Computed values

At the r2SCAN level, Sn4Ge5Si5 (#160) (+1% equibiaxial strain in (0001)) shows a V/N of 25.5 Å^3/atom.

At the r²SCAN+SOC level, Ta5V3N6 (#12) shows a V/N of 10.9 Å^3/atom.

According to PBE+U, Eu5Pb2P6 (Pbam) has a V/N of 27.1 Å^3/atom.

According to SevenNet-l3i5 (machine-learned potential), CaTiP2O8 (C2/m) has a V/N of 12.7 Å^3/atom.

According to PBEsol, Cs2RhF5 (#123) has a V/N of 21.4 Å^3/atom.

In the lab, unstrained Fe3Ga (Pm-3m) shows a volume of 12.45 Å³/atom (diffraction). At the optPBE-vdW level, L12 Fe3Ga (#221) (uniaxially strained by +1.5% along [111]) shows a V/N of 12.4 Å^3/atom.

According to PET-OMat-S (machine-learned potential), Ba2SrRuS6 (#87) (at p = 3 GPa) has a V/N of 24.1 Å^3/atom.

According to r2SCAN, Fr2CuF5 (#123) has a V/N of 22.4 Å^3/atom.

At the MACE-MPA-0 (machine-learned potential) level, TiCoGe (P-62m) shows a V/N of 13.8 Å^3/atom.

According to PET-OMat-S+D3(BJ) (machine-learned potential), ordered AlAs0.25Sb0.75 (#25) has a V/N of 27.4 Å^3/atom.

At the MACE-MPA-0 (machine-learned potential) level, LiMgNiPb (#216) shows a V/N of 16.6 Å^3/atom.

At the PBEsol level, HfWTi2Si4 (#25) shows a V/N of 15.2 Å^3/atom.

At the Tersoff (force field) level, zinc-blende Si0.5Ge0.5 (uniaxially strained by -2.4% along [001]) shows a V/N of 21.1 Å^3/atom.

According to BLYP, Ti2NbVO8 (#47) has a V/N of 11.3 Å^3/atom.

At the r2SCAN level, Sc5Co4Pd (P4/mmm) shows a V/N of 15.5 Å^3/atom.

At the r²SCAN-L level, Hf4NbN4 (#87) shows a V/N of 12.6 Å^3/atom.